Zr2NbCN2 (P-3m1)
functional: SevenNet-0 (machine-learned potential)
remark: without LO-TO splitting
ω_max(Γ): 513 cm⁻¹

Cd2BeSeTe2 (I-4m2)
functional: PET-OMat-S (machine-learned potential)
Voigt–Reuss–Hill shear modulus: 19.66 GPa
Hill-averaged Young's modulus: 51.36 GPa
single-crystal elastic constant C11: 72.77 GPa
single-crystal elastic constant C12: 20.72 GPa
single-crystal elastic constant C13: 36.24 GPa
single-crystal elastic constant C33: 66.94 GPa

CdTe (Cmc2_1)
functional: HSE06@PBE
theoretical band gap: 1.47 eV
expt.: CdTe (F-43m): band gap 1.45 eV (bulk)

GaSb, (001) plane strained biaxially by +2%
functional: PET-MAD-S 1.6 (machine-learned potential)
remark: without LO-TO splitting
ω_max(Γ): 215 cm⁻¹
expt.: GaSb (F-43m): highest zone-centre phonon 226 cm⁻¹ (by Raman scattering, on a bulk sample)